Computed values

According to HSE06@PBE, 4H-carborundum (external pressure of 10 GPa) has a calculated band gap of 3.2 eV. Measurements on SiC (4H, P63mc) at ambient pressure find a band gap of 3.26 eV (below 5 K). According to GFN1-xTB (tight binding), TaNbW2Se8 in Pmm2 (biaxial ε_∥ = -1.6%, (010) plane) has a volume per atom of 18 Å³ per atom. According to DFT-PBE, rhombohedral perovskite potassium metaniobate (+2% strain along the [0001] axis, no transverse cell relaxation) has a wavenumber of the lowest-lying optical phonon at the Brillouin zone centre (negative if imaginary) of 161.6 cm-1 and an ε_∞ (isotropic average) of 4.929. When unstrained KNbO3 (Amm2) is measured, the electronic permittivity is 4.69. At the DFT-PBEsol level, thortveitite-type cadmium diarsenate shows an average distance from the Cd site to its 6 nearest neighbors of 2.292 Å. According to SevenNet-l3i5 (machine-learned potential), ScGa2AlO6 in R3 (R3 ordered phase, 54% dissimilar pairs) has an enthalpy of formation of -2.5 eV per atom. At the DFT-PBE level, Sn3GeSi2N8 in Pm (remark: doubtful) shows an orientationally averaged effective hole mass (harmonic average) of 8.968 m_e. At the HSE06@PBE level, a sheet of GeSe (+0.8% uniaxial strain along a shortest lattice vector) shows an ionization potential (IP) of 4.4 eV. According to DFT-HSE06, In2MoO6 in P42/mnm (at the lattice parameters of Ga2MoO6) has a calculated smallest valence-to-conduction band gap at the same k-point of 2.841 eV. According to DFT-PBEsol, rock-salt rubidium chloride has a calculated smallest valence-to-conduction band gap at the same k-point of 4.809 eV. As measured, it has a band gap of 8.2 eV (rocksalt, 80 K, direct, Γ15(3/2)-Γ1 interband threshold, optical absorption). At the DFT-PBE level, Sm2YCdZn4 in R-3m (-3% strain along the [0001] axis, no transverse cell relaxation) shows a net magnetization of 1.5 μ_B/atom. According to DFT-PBE, ScPb2TaO6 in Pmm2 has a volume per atom of 14 Å³ per atom. At the PET-OMat-S (machine-learned potential) level, ZnCdHfGeO6 in R3 (+0.75% biaxial strain in the (0001) plane) shows a strain energy per atom of 1.395 meV/atom and an average in-plane normal stress (+ tensile, − compressive) of 2.634 GPa. At the vdW-DF level, In2AsN in P-4m2 (biaxial ε_∥ = -3%, (001) plane) shows a volume per atom of 23 Å³ per atom. At the DFT-PBEsol level, PtPdSi2 in P21/m (-1% [100] uniaxial strain) shows an a-axis lattice constant of 5.515 Å, a unit-cell edge length b of 3.547 Å, a length of lattice vector c of 5.992 Å, a ρ of 10.13 g/cm^3, a mean NN distance of 2.421 Å and a shortest Pt–X distance (X in the first shell) of 2.425 Å. According to rev-vdW-DF2, Ge2SbScO5 in P3m1 has an a-axis lattice constant of 3.260 Å, a length of lattice vector c of 14.44 Å, a ρ of 4.900 g/cm^3 and a mean NN distance of 2.040 Å. At the DFT (LDA) level, PbGe3S2Se2 in Imm2 shows an electron band mass of 0.63 m_e. At the DFT-PBE level, bcc titanium (external pressure of 2 GPa) shows a D(E) averaged from about 0.2 eV below to about 0.2 eV above E_F of 2.235 states/eV per atom, an average Fermi velocity of 3.013 10⁵ m/s, an elastic tensor component C11 of 100.2 GPa, an elastic tensor component C12 of 120.2 GPa and an elastic tensor component C44 of 42.22 GPa. At the HSE03 level, C3Si3N8 in P-6 shows a calculated smallest valence-to-conduction band gap at the same k-point of 3.660 eV. At the DFT-r2SCAN level, KLaZr2O6 in I-42m (biaxial ε_∥ = -2.4%, (001) plane) shows a volume per atom of 13 Å³ per atom. At the DFT-r2SCAN level, wurtzite SiGe shows a bulk modulus K of 84 GPa. At the DFT-PBEsol level, ScLuO3 in P21/m shows an electron band mass of 1.16 m_e. According to rigid-ion Morse (force field), gamma-Ca2SiO4 in Pnma (-3% biaxial strain in the (001) plane) has a volume per atom of 13 Å³ per atom. Experimentally, unstrained Ca2SiO4 (Pnma) has a volume of 14.02 Å³/atom (diffraction). According to DFT-PBE, LiCuHgI4 in P222 has a volume per atom of 37 Å³ per atom. According to DFT-PBE, Na4ZrCO6 in C2 (biaxial ε_∥ = +1.5%, (010) plane) (remark: doubtful) has an orientationally averaged effective hole mass (harmonic average) of 5.715 m_e.